{"compound": "Y2GeS", "space_group": "I41/amd", "method": "HSE06", "theoretical band gap [eV]": 0.00}
{"compound": "Cu11V6O26", "space_group": "P-1", "method": "r²SCAN+U", "theoretical band gap [eV]": 1.84, "observed": "Cu11V6O26 (P-1): band gap 1.83 eV (film, spectroscopic ellipsometry)"}
{"compound": "rhombohedral LaAlO3", "space_group": "R-3c", "method": "HSE06", "theoretical band gap [eV]": 5.31, "observed": "band gap 5.6 eV (single crystal, optical measurement)"}
{"compound": "Ag2Ga2TeSe3", "space_group": "C2", "method": "DD-RSH-CAM with spin-orbit coupling", "theoretical band gap [eV]": 1.63}
{"compound": "Cd3TeS2", "space_group": "Cmc21", "method": "HSE06", "theoretical band gap [eV]": 1.95}
{"compound": "Ca3GeSi2O9", "space_group": "P-1", "method": "DD-r²SCANH with spin-orbit coupling", "theoretical band gap [eV]": 8.31}
{"compound": "YMoO3", "space_group": "Pnma", "method": "r2SCAN", "theoretical band gap [eV]": 1.50}
{"compound": "TiNb7Ga24", "space_group": "P4/mmm", "method": "r2SCAN", "theoretical band gap [eV]": 0.00}
{"compound": "Sc16ZrGe15O56", "space_group": "R-3m", "method": "HSE06", "theoretical band gap [eV]": 5.48}
{"compound": "CsZnF4", "space_group": "C2/c", "method": "HSE06", "theoretical band gap [eV]": 1.85}
{"compound": "Ca2ZnGe2O7", "space_group": "P-421m", "method": "r2SCAN", "theoretical band gap [eV]": 3.69}
{"compound": "K2Ca2(CO3)3", "space_group": "R3", "method": "HSE06", "theoretical band gap [eV]": 6.85}
{"compound": "antifluorite Mg2Ge", "method": "G0W0 with spin-orbit coupling", "theoretical band gap [eV]": 0.68, "observed": "band gap 0.55 eV (polycrystal, thermal gap, extrapolated to 0 K)"}
{"compound": "Ho5Os2Te2", "space_group": "Cmcm", "method": "HSE06", "remark": "4f levels left out", "theoretical band gap [eV]": 0.00}
{"compound": "Ba3La8BiF32", "space_group": "P1", "method": "PBE0", "theoretical band gap [eV]": 3.03}
{"compound": "BaPtAl6", "space_group": "Imm2", "method": "r2SCAN", "theoretical band gap [eV]": 0.00}